DFT results

Cu2Ni7 (P-31m) (P = 12 GPa) was studied in PBEsol, where its unit-cell parameter a equals 4.192 Å, its cell length c equals 5.943 Å, its mass per unit volume equals 9.876 g/cc, its mean distance to the closest neighbouring atom equals 2.408 Å, its shortest Ni nearest-neighbour distance equals 2.401 Å and its first-shell Ni bond distance (max.) equals 2.436 Å. Within PBEsol, CuCoP (F-43m) is found to have a heat of formation of -0.27 eV/atom. Within r2SCAN, Zn6Sc2Ca (P6/mmm) is found to have a mean atomic volume of 18.1 Å3/atom. Within r2SCAN, PdVTa (P4mm) (P = 4.5 GPa) is found to have a calculated band-gap energy of 0.00 eV. SnAlO3 (P-31m) was studied in SevenNet-0 (machine-learned potential), where its mean atomic volume equals 14.3 Å3/atom. CV2 (P-3m1) (-1.2% strain applied along the [0001] axis) was studied in HSE06, where its mean atomic volume equals 10.4 Å3/atom. As measured, unstrained CV2 (Pbcn) has a volume of 10.99 Å³/atom (diffraction). Zr12In2BiSb (Fm-3) was studied in PBEsol, where its heat of formation equals -0.33 eV/atom. Within PBEsol, SrCaFeGeO6 (P4/nmm) (remark: doubtful) is found to have a spin polarization around the Fermi energy of -50.25 % and a max. atomic spin moment ms of 2.865 Bohr magnetons. Within PET-MAD-S 1.6 (machine-learned potential), SnIn2Se4 (R3m) (R3m order with 30% unlike pairs) (remark: doubtful: it includes the strain energy of another functional's geometry) is found to have an energy per atom referenced to the R-3m-ordered phase with 40% unlike pairs of 5.268 meV/atom. KNbO3 (Amm2) was studied in mBJ (remark: doubtful: a reported test of magnetic order or of stability may not show what is said of it), where its electron effective mass m* equals 0.66 m0. Bi3LiO8 (C2/m) was studied in r2SCAN, where its D(E) averaged from about 0.4 eV below to about 0.4 eV above EF equals 0.105 states/eV per atom. Within LDA, Ti2CoO4 (Fd-3m) is found to have a net spin moment of 0.23 Bohr magnetons per atom. cubic VSrO3 (sheared by +4.5% between the [110] and [001] axes) was studied in vdW-DF2, where its D(E) averaged from about 0.2 eV below to about 0.2 eV above EF equals 0.403 states/eV per atom, its spin polarization around the Fermi energy equals 46.93 %, its max. atomic spin moment ms equals 0.772 Bohr magnetons, its energy relative to the unstrained structure equals 8.607 meV/atom and its tangential stress equals 4.987 GPa. Within PBEsol+D3, AlKTe2 (Immm) (remark: doubtful: it includes the strain energy of another functional's geometry) is found to have a ΔE relative to C2/c of 50.07 meV/atom. Within v2-sregTM, CuCoTi2 (P4/mmm) is found to have a D(E) averaged from about 0.2 eV below to about 0.2 eV above EF of 0.967 states/eV per atom, a mean magnitude of the group velocity on the Fermi surface of 2.603 10⁵ m/s, a spin polarization around the Fermi energy of 16.71 % and a max. atomic spin moment ms of 1.220 Bohr magnetons. Within r2SCAN+rVV10, Re3Pt12Cu (P4/mmm) is found to have a calculated band-gap energy of 0.00 eV. In4Pt4Co4Zr3Hf (P-43m) (noncollinear tetrahedral spin configuration) was studied in HSE06, where its net spin moment equals 0.01 Bohr magnetons per atom. GaHg2NaS4 (I-42m) was studied in PBEsol, where its mean atomic volume equals 24.1 Å3/atom. PbSnRh6 (Cm) was studied in mBEEF (remark: doubtful: it includes the strain energy of another functional's geometry), where its heat of formation equals -0.13 eV/atom. NiRuMoW (Pmm2) (under uniaxial strain of +1.6% in the [010] direction, other dimensions fixed) was studied in r2SCAN, where its calculated band-gap energy equals 0.00 eV. SrTaNO2 (Ima2) (-3% biaxial strain in the (001) plane) was studied in CAM-B3LYP, where its calculated direct band gap equals 4.591 eV. When unstrained SrTaNO2 (I4/mcm) is measured, the band gap is 2.1 eV. Within PBEsol+SOC, Pt3Pd3Rh2 (C222) is found to have a D(E) averaged from about 0.2 eV below to about 0.2 eV above EF of 1.759 states/eV per atom. ZrAg2MgSe4 (I-4) ((001) in-plane biaxial strain of +1.2%) was studied in CHGNet 0.3.0+D3(BJ) (machine-learned potential), where its mean atomic volume equals 27.1 Å3/atom. LaMg2SbO6 (R3) was studied in SevenNet-0 (machine-learned potential), where its G_VRH equals 56.31 GPa, its VRH-averaged elastic modulus E equals 145.7 GPa, its C11 equals 211.8 GPa, its C12 equals 95.01 GPa, its C13 equals 69.23 GPa and its C33 equals 178.2 GPa. Sc4BSb2 (I4/mmm) ((100) in-plane biaxial strain of -3%) was studied in r2SCAN (remark: doubtful), where its energy relative to the unstrained structure equals 27.04 meV/atom. Within PBEsol, a 2D form of CdSnSe2 is found to have a mean distance to the closest neighbouring atom of 2.655 Å, a vertical distance between the top and bottom atoms of 5.032 Å, a unit-cell parameter a of 4.195 Å and an average distance from the Cd site to its 4 nearest neighbors of 2.634 Å. Cr3Fe5 (Cmmm) was studied in PBEsol (remark: doubtful), where its D(E) averaged from about 0.2 eV below to about 0.2 eV above EF equals 1.089 states/eV per atom, its spin polarization around the Fermi energy equals -18.94 % and its max. atomic spin moment ms equals 0.959 Bohr magnetons. Ge5Si2 (R3m) (P = 3 GPa) was studied in GFN1-xTB (tight binding), where its calculated direct band gap equals 0.279 eV. Within r2SCAN, BiNiPd6 (P4/mmm) (remark: doubtful) is found to have a lowest q = 0 optical phonon frequency ν_opt (minus sign if imaginary) of -243.4 1/cm. SiO2 (silica) (P21/c) ((100) in-plane biaxial strain of -2.25%, no out-of-plane cell relaxation) was studied in PBEsol, where its electron effective mass m* equals 0.56 m0. As measured, SiO2 (amorphous) has an electron mass of 0.5 m_e (film, tunnelling effective mass, thermally grown thin oxide, Fowler-Nordheim tunnelling). Within PBEsol+DMFT, Bi2Mn2Ca (P-3m1) (remark: not the ground state) is found to have a maximum dynamically screened moment of a d shell in the paramagnetic state of 3.856 Bohr magnetons and a max. d-shell μ_inst of 3.943 Bohr magnetons. AuSbAs (P213) (using the AuBiAs cell parameters) was studied in SOGGA, where its D(E) averaged from about 0.4 eV below to about 0.4 eV above EF equals 0.410 states/eV per atom.